First-principles data

AlInGa2O6 (P-3m1), +0.5% biaxial strain in the (0001) plane by GLLB-SC => calculated band gap 4.3 eV
InScO3 (P6_3/mmc) by DFT (LDA) => calculated band gap 2.5 eV
AuCuSb (Pmm2), -0.5% biaxial strain in the (001) plane by DFT-r2SCAN => calculated band gap 0.0 eV
NiAg2 (I4/mmm) by WC => calculated band gap 0.0 eV
Mo2AlAgO8 (P2), -4.5% biaxial strain in the (001) plane by HSE06@PBE => calculated band gap 2.2 eV
α-LiGaO2 (R-3m) by DFT-PBE => calculated band gap 3.8 eV [experimental value: LiGaO2 (orthorhombic, Pna21): band gap 5.6 eV]
Hf4Ti4CN7 (Amm2) by DFT-PBE => calculated band gap 0.0 eV
CuGaSSe (Cc), +0.75% biaxial strain in the (001) plane by PBE+D3 => calculated band gap 0.3 eV [experimental value: unstrained CuGaSSe (I-42d): band gap 2.08 eV (experimental value quoted from Samanta)]
rhombohedral Al4C3 (R-3m), +1.5% biaxial strain in the (0001) plane by DFT-HSE06 => calculated band gap 2.2 eV [experimental value: unstrained Al4C3 (R-3m): band gap 3.0 eV (approximate value)]
1T-HfS2 by GW (G0W0 from LDA) => calculated band gap 1.8 eV [experimental value: band gap 1.99 eV (1T, CdI2-type, 300 K, optical absorption)]
ordered ZrS0.5Se1.5 (P-3m1) by PBE+D3(BJ) => calculated band gap 0.0 eV
WMo2ReS8 (Imm2), +2.4% biaxial strain in the (010) plane by rev-vdW-DF2 => calculated band gap 0.0 eV
ZrSiS (P4/nmm), +1.6% uniaxial strain along [100] by DFT-r2SCAN => calculated band gap 0.0 eV [experimental value: unstrained ZrSiS (tetragonal layered, P4/nmm): band gap 0 eV (metallic, no gap)]
InV4C3 (P6_3/mmc), +1.5% biaxial strain in the (0001) plane by DFT-PBE => calculated band gap 0.0 eV
Ga2SeS, sheet, +1.5% biaxial strain in its plane by DFT-PBE => calculated band gap 1.7 eV
In2BSbAs2 (Imm2), -2.25% biaxial strain in the (001) plane by RPBE => calculated band gap 0.2 eV